Computed values

| formula | symmetry | system | theory | remark | result | experimental value |
|---|---|---|---|---|---|---|
| CoVGe | #194 | in the MnCoGe lattice | GGA-PBE | - | density of states N(E) averaged over approximately E<sub>F</sub> ± 0.2 eV 1.003 states/eV per atom; maximum atom-resolved spin moment 0.000 μB | - |
| SnAsGe2 | Pmm2 | at 4 GPa | LDA | doubtful | density of states N(E) averaged over approximately E<sub>F</sub> ± 0.2 eV 0.362 states/eV per atom | - |
| Pt<sub>7</sub>TiSi<sub>8</sub> | #6 | - | GGA-PBEsol | - | enthalpy of formation -0.72 eV per atom | - |
| CoPtFe<sub>2</sub> | #65 | - | r²SCAN | - | density of states N(E) averaged over approximately E<sub>F</sub> ± 0.2 eV 0.852 states/eV per atom; mean Fermi speed 3.313 10⁵ m/s; spin polarization near the Fermi level -67.73 %; maximum atom-resolved spin moment 2.961 μB | - |
| ScLuMg<sub>6</sub> | #187 | strained +3.6% in shear between [11-20] and [0001] | rVV10 | - | density of states N(E) averaged over approximately E<sub>F</sub> ± 0.2 eV 0.867 states/eV per atom; strain energy 1.686 meV/atom; shear component of the stress tensor 0.665 GPa | - |
| B2 NiMn | #221 | in the MnZn lattice | GGA-PBEsol | - | density of states N(E) averaged over approximately E<sub>F</sub> ± 0.2 eV 0.759 states/eV per atom; mean Fermi speed 3.671 10⁵ m/s; spin polarization near the Fermi level -55.08 %; maximum atom-resolved spin moment 3.557 μB | - |
| ordered GaP<sub>0.25</sub>As<sub>0.75</sub> | #121 | (001) plane strained biaxially by -4.5%, remaining dimensions unchanged | HSE06@PBE | - | calculated smallest valence-to-conduction band gap at the same k-point 1.908 eV | GaP0.25As0.75 (alloy, F-43m): band gap = 1.72 eV (film, photoluminescence) |
| Cu2WS2Se2 | - | sheet, +1.6% biaxial strain in its plane | GLLB-SC | - | conduction-band effective mass 1.13 m0 | - |
| Ti3SiO8 | C2/m | -0.8% biaxial strain in the (001) plane | GFN1-xTB (tight binding) | - | direction-averaged hole mass m<sub>h</sub> (harmonic mean) 1.010 m0; strain energy 1.214 meV/atom; mean in-plane normal stress in the tension-positive convention -2.731 GPa | - |
| ordered Sn<sub>0.875</sub>Ge<sub>0.125</sub> | #215 | ε<sub>biax</sub> = +0.75% in the (110) plane | GFN1-xTB (tight binding) | - | strain energy 1.146 meV/atom; mean in-plane normal stress in the tension-positive convention 0.685 GPa | - |
| NaCl-type yttrium monoarsenide | - | -1.5% axial strain in the [001] direction | CHGNet 0.3.0 (machine-learned potential) | - | lowest zone-center optical phonon frequency (negative if imaginary) 118.7 cm-1 | - |
| Zr<sub>2</sub>N | #136 | +1.2% axial strain in the [001] direction | r²SCAN | - | density of states N(E) averaged over approximately E<sub>F</sub> ± 0.2 eV 0.452 states/eV per atom; strain energy 2.255 meV/atom; uniaxial stress (+ tensile, − compressive) 3.878 GPa | - |
| NbScSe<sub>2</sub>Te<sub>2</sub> | #187 | - | r²SCAN+D3(BJ) | - | V/N 25.9 Å³/atom | - |
| ordered TiS<sub>1.25</sub>Se<sub>0.75</sub> | #156 | P3m1 ordering, 15% unlike pairs | PBE+D3(BJ) | - | density of states N(E) averaged over approximately E<sub>F</sub> ± 0.4 eV 0.402 states/eV per atom; energy per atom referenced to the P3m1-ordered phase with 25% unlike pairs -7.992 meV/atom | - |
| TaPb<sub>2</sub>ScO<sub>6</sub> | #25 | +1% axial strain in the [001] direction | GGA-PBE | - | conduction-band effective mass 0.35 m0 | - |
| Cu<sub>3</sub>CoW<sub>2</sub>Ti<sub>2</sub> | #107 | - | GGA-PBEsol | doubtful: it includes the strain energy of another functional's geometry | enthalpy of formation 0.06 eV per atom | - |
| PdNi3 | R-3m | - | MACE-MPA-0 (machine-learned potential) | without LO-TO splitting | highest optical phonon frequency at Γ 272 cm-1 | - |
| ZnSb | P6/mmm | - | WC | doubtful | density of states N(E) averaged over approximately E<sub>F</sub> ± 0.2 eV 0.582 states/eV per atom; mean Fermi speed 10.78 10⁵ m/s | - |
| SbNbTe<sub>4</sub> | - | two-dimensional (2D) nanosheet, +1% in-plane uniaxial strain perpendicular to the shortest lattice vector | LDA | - | electron work function 4.66 eV | - |
| 1T-PtSe2 | P-3m1 | -1.5% biaxial strain in the (0001) plane | rev-vdW-DF2 | - | density of states N(E) averaged over approximately E<sub>F</sub> ± 0.2 eV 0.185 states/eV per atom; strain energy 5.003 meV/atom; mean in-plane normal stress in the tension-positive convention -2.533 GPa | - |
| Zr<sub>2</sub>HfC<sub>3</sub> | #164 | in the HfTa<sub>2</sub>C<sub>3</sub> lattice | LDA | - | density of states N(E) averaged over approximately E<sub>F</sub> ± 0.2 eV 0.140 states/eV per atom | - |
| SnTiPb<sub>2</sub>O<sub>6</sub> | #123 | in the Ca<sub>2</sub>TiSnO<sub>6</sub> lattice | mBJ | doubtful | direction-averaged hole mass m<sub>h</sub> (harmonic mean) 0.556 m0 | - |
| RuTiTe | #216 | - | rSCAN | - | conduction-band effective mass 0.64 m0 | - |
| AlBCS | #156 | - | rVV10 | - | density of states N(E) averaged over approximately E<sub>F</sub> ± 0.2 eV 0.287 states/eV per atom; mean Fermi speed 6.574 10⁵ m/s | - |
| L12 Rh<sub>3</sub>V | - | +2.4% axial strain in the [001] direction | MACE-MPA-0 (machine-learned potential) | - | strain energy 7.423 meV/atom; uniaxial stress (+ tensile, − compressive) 7.169 GPa | - |
| GeBiSbS<sub>4</sub> | #8 | - | rev-vdW-DF2 | - | mean radius of the first coordination shell around the sulfur site 2.826 Å | - |
| ordered NiGe<sub>0.125</sub>Si<sub>0.875</sub> | #6 | +3% axial strain in the [100] direction | r²SCAN | - | V/N 12.1 Å³/atom | - |
| K2AgInF6 | Fm-3m | - | PET-OMat-S+D3(BJ) (machine-learned potential) | - | lowest zone-center optical phonon frequency (negative if imaginary) -101.0 cm-1 | - |
| ZrHfN<sub>2</sub>O | #8 | (010) plane strained biaxially by +4.5%, remaining dimensions unchanged | HSE06@PBE | - | calculated band-gap energy 3.06 eV | - |
| ZnMnSe<sub>2</sub> | #156 | ε<sub>biax</sub> = -1.6% in the (11-20) plane | BLYP | - | maximum atom-resolved spin moment 4.289 μB; strain energy 3.487 meV/atom; mean in-plane normal stress in the tension-positive convention -1.262 GPa | - |
| 6H-SiC | P63mc | -1.2% biaxial strain in the (11-20) plane | PBE0@PBE | - | calculated smallest valence-to-conduction band gap at the same k-point 4.821 eV | unstrained SiC (3C, F-43m): smallest direct gap = 5.8 eV (X5v-X1c critical point transition, assigned with band calculation, reflectivity) |
| W<sub>3</sub>NbS<sub>8</sub> | #187 | - | LDA | doubtful | density of states N(E) averaged over approximately E<sub>F</sub> ± 0.4 eV 0.185 states/eV per atom | - |